* trigonal Al₂Co₂Ge [P3̄m1]: r2SCAN-L N(E) within ~0.2 eV of E_F 0.638 states/eV per atom
* monoclinic PbSnSr₂O₆ [C2/m]: LAK calculated minimum direct energy gap 1.611 eV
* hexagonal LuTlTe₂ [P6₃/mmc]: DFT-r2SCAN elastic stiffness coefficient c13 21.93 GPa, elastic stiffness coefficient c33 62.73 GPa, elastic stiffness coefficient c44 21.05 GPa, Hill-averaged Poisson ratio 0.256, aggregate compressional wave velocity V_P 2.810 km s⁻¹, S-wave velocity of the polycrystalline material 1.610 km s⁻¹
* trigonal SiSe₂ [P3̄m1]: r2SCAN+D3(BJ) elastic stiffness coefficient c33 33.09 GPa, elastic stiffness coefficient c44 9.82 GPa, Hill-averaged Poisson ratio 0.220
* monoclinic In₄MgLiSr₆ [C2/m]: DFT-HSE06 average volume per atom 35 Å3/atom
* tetragonal Ga₅Co₄Rh [P4/mmm], +1% uniaxial strain along [001], other dimensions held: BEEF-vdW net magnetic moment μ 0.1 Bohr magnetons per atom
* monoclinic ordered Sn₀.₅Ge₀.₅Pb₂ [Cm], at 2 GPa: DFT-r2SCAN unit-cell parameter a 15.45 angstrom, b-axis length 4.610 angstrom, unit-cell edge length c 6.614 angstrom, theoretical density 7.960 g/cm3, nearest-neighbor distance averaged over all atoms 2.741 angstrom, shortest center-to-vertex distance in the Pb coordination polyhedron 2.705 angstrom
* tetragonal B₇N₂P₅ [I4̄m2]: LAK conduction-band effective mass 0.34 m_0
* C4H9PO4Se [Pc]: HSE06+BSE ground-state direct-exciton binding energy 2.413 eV, n at 589 nm including e–h interaction 1.784
* HfTiO4 [Pc]: SevenNet-0 (machine-learned potential) enthalpy of formation -3.3 eV/atom; vs expt.: HfTiO4 (orthorhombic alpha-PbO2 type, disordered, Pbcn): formation enthalpy -2034 kJ/mol (powder, 298 K, oxide-melt solution calorimetry with tabulated oxide enthalpies)
* orthorhombic CdCu₂SiTe₄ [Aem2]: DFT-PBEsol (remark: without LO-TO splitting) highest Γ-point phonon frequency 334 cm^-1
* orthorhombic Sn₈AuNi [C222], -2% biaxial strain in the (001) plane: PET-OMat-S (machine-learned potential) energy difference ΔE with respect to the unstrained lattice 5.906 meV per atom, avg. in-plane stress (+ = tension) -1.961 GPa